Computed values

When Nb4CoRh3 [Fmm2] is calculated with DFT (r2SCAN), the mean atomic volume is 15 Å³/atom.
When Ti2FeIn [P4/mmm] is calculated with DFT (r2SCAN), the mean atomic volume is 16 Å³/atom.
We ran DFT (PBEsol) on ScZr4N5 [I4/m] and found that its mean atomic volume is 12 Å³/atom.
We ran DFT (PBEsol) on InAl5P2BiAs3 [P1] and found that its mean atomic volume is 24 Å³/atom.
When MoO2 [Fm-3m] is calculated with r2SCAN+D3(BJ)-ATM, the mean atomic volume is 10 Å³/atom. Measurements on MoO2 (P21/c) find a volume of 10.96 Å³/atom (diffraction).
We ran PET-OMat-S (machine-learned potential) on Rb4CdP2 [R-3m] and found that its mean atomic volume is 42 Å³/atom.
When CaPtGa [P-6m2] is calculated with PET-MAD-S 1.6 (machine-learned potential), the mean atomic volume is 22 Å³/atom. Experiment gives CaPtGa (Pnma) a volume of 20.14 Å³/atom (diffraction).
When MgHg2Te3 [Imm2] is calculated with hybrid DFT (HSE06), the mean atomic volume is 35 Å³/atom.
When Mg4N2HF [Imma] is calculated with SCAN+rVV10, the mean atomic volume is 11 Å³/atom.
We ran MACE-MPA-0 (machine-learned potential) on Ba2SiSe2S2 [P21/m] and found that its mean atomic volume is 30 Å³/atom.
When Mn4Pd8MgInBi2 [C2/m] is calculated with DFT (r2SCAN), the mean atomic volume is 17 Å³/atom.
When CaLaSe2 [I4_1/amd] is calculated with DFT (PBEsol), the mean atomic volume is 26 Å³/atom.